Computed values

FePtNi2 [Pmmm] | GGA-PBE | unit-cell edge length a: 2.642 Å | b-axis lattice constant: 3.565 Å | unit cell dimension c: 5.304 Å | mass density: 12.24 g/cc | mean nearest-neighbour distance: 2.536 Å
AlW [Cmmm], at the lattice parameters of TiW | PW91 | mean density of states in a window of roughly ±0.2 eV centred on EF: 0.513 states/eV per atom | mean magnitude of the group velocity on the Fermi surface: 6.342 10⁵ m/s
Li [Fm-3m] | MS2 | mean density of states in a window of roughly ±0.2 eV centred on EF: 0.477 states/eV per atom | mean magnitude of the group velocity on the Fermi surface: 8.197 10⁵ m/s
Sr2Cu3O4Cl2 [I4/mmm] | LDA | mean density of states in a window of roughly ±0.4 eV centred on EF: 0.277 states/eV per atom | spin polarization near EF: 5.73 % | largest local spin magnetic moment μ_spin: 0.301 μB [observed: ordered moment = 0.4 μB (single crystal, for Cu, 10 K, neutron diffraction)]
zirconium silicate (ZrSiO4) [P4/nbm] | GGA-PBEsol | mass density: 5.239 g/cc | mean nearest-neighbour distance: 1.759 Å | unit-cell edge length a: 5.072 Å | unit cell dimension c: 4.517 Å | mean bond length between the Si site and its 4 nearest neighbours: 1.671 Å [observed: ZrSiO4 (phase not stated): density = 4.7 g/cm³]
double perovskite Cs2AgAsCl6, uniaxial strain ε = +1.2% along [001] | GGA-PBE | theoretical smallest valence-to-conduction band gap at the same k-point: 2.307 eV
NbWS4, 2D slab, biaxial in-plane strain ε = +1.2% | LDA (VWN) | mean density of states in a window of roughly ±0.2 eV centred on EF: 0.437 states/eV per atom
MgHgH3F [Amm2] | PW91 | V/N: 12 Å^3/atom
Ca2CdGe [Fmmm] | SevenNet-l3i5 (machine-learned potential) | V/N: 26 Å^3/atom
stannite copper manganese tin sulfide | MACE-MPA-0 (machine-learned potential) | V/N: 21 Å^3/atom
Mo2SeS3, 2D slab, biaxial in-plane strain ε = +1.6% | GFN1-xTB (tight binding) | theoretical E_gap: 1.0 eV
WMoSe3Te [P3m1], -0.8% (0001) biaxial strain | rev-vdW-DF2 | theoretical E_gap: 0.7 eV
Zr2Ta5C7 [C2/m] | r²SCAN | mean density of states in a window of roughly ±0.4 eV centred on EF: 0.279 states/eV per atom
La4TlNiO8 [Cmmm] | PBE+U | V/N: 16 Å^3/atom
Ni2Sn [P63/mmc], at 10 GPa | GGA-PBEsol | mean density of states in a window of roughly ±0.2 eV centred on EF: 0.571 states/eV per atom
Pb2BiPO6 [P4/mmm] | r²SCAN | theoretical E_gap: 0.0 eV
yttrium fluoride (YF3) [Pm-3m], optimized from Pm-3m input geometry | GW (G0W0@PBE) | theoretical smallest valence-to-conduction band gap at the same k-point: 11.24 eV
copper (Cu), uniaxial strain ε = -0.8% along [110] | GGA-PBEsol | mass density: 9.365 g/cc | mean nearest-neighbour distance: 2.499 Å | shortest center-to-vertex distance in the Cu coordination polyhedron: 2.499 Å | longest Cu bond length in the first coordination shell: 2.521 Å | average transverse strain: 0.254 % [observed: unstrained Cu (ccp, Fm-3m): density = 8.94 g/cm³ (293 K)]
ScNbP2 [Pmc21] | MACE-MPA-0 (machine-learned potential) | G_VRH: 55.86 GPa | Hill Young's modulus EH: 147.8 GPa | highest zone-center phonon frequency of the computed cell: 295.2 cm-1 | Poisson's ratio from the Hill-averaged bulk and shear moduli: 0.323 | longitudinal wave velocity of the polycrystalline aggregate: 6.368 km s⁻¹ | polycrystalline shear wave velocity: 3.259 km s⁻¹
Heusler FeCo2In, +1.5% (001) biaxial strain | GGA-PBEsol | theoretical E_gap: 0.0 eV
TaTiN [P4/nmm], +1% (100) biaxial strain | GGA-PBE | unit cell dimension c: 8.154 Å | mass density: 10.42 g/cc | mean nearest-neighbour distance: 2.224 Å | shortest center-to-vertex distance in the Ti coordination polyhedron: 2.266 Å | longest Ti bond length in the first coordination shell: 2.266 Å
LiNbCl3 [P63/mmc] | GGA-PBE | ΔHf: -1.1 eV/atom
W3MoSe6Te2 [Pmm2], uniaxial strain ε = -1% along [001] | PBE+D3(BJ) (remark: doubtful) | direction-averaged hole mass mh (harmonic mean): 0.601 m0
C2/c clinoferrosilite (ferrous metasilicate), FM state | LDA+U | net spin moment: 0.8 μB per atom
PbGe5 [C2/m], uniaxial strain ε = +3% along [100] | LAK | mean density of states in a window of roughly ±0.4 eV centred on EF: 0.173 states/eV per atom
Sn3S2Se4 [P3m1] | LDA | V/N: 24 Å^3/atom
HfNbO4 [Pmmn] | GGA-PBE | V/N: 11 Å^3/atom
Cd4SiS6 [Cc] | GGA-PBEsol | theoretical smallest valence-to-conduction band gap at the same k-point: 1.426 eV [observed: band gap = 2.75 eV (monoclinic)]
MnFeB8 [C2/m] | PBE+rVV10L | mean density of states in a window of roughly ±0.2 eV centred on EF: 0.130 states/eV per atom | spin polarization near EF: -26.18 % | largest local spin magnetic moment μ_spin: 0.533 μB
Bi3ScSe3Te3, 2D slab | GGA-PBE (remark: doubtful) | E_vac − E_VBM: 5.8 eV
HfSnO4 [P21/m], +0.5% (010) biaxial strain | PET-OMat-S (machine-learned potential) | ΔE vs. the undeformed cell: 0.441 meV per atom | mean in-plane stress σ∥ (positive = tensile): 1.160 GPa
InGa2Al2P5 [R3m] | PET-MAD-S 1.6 (machine-learned potential) | V/N: 21 Å^3/atom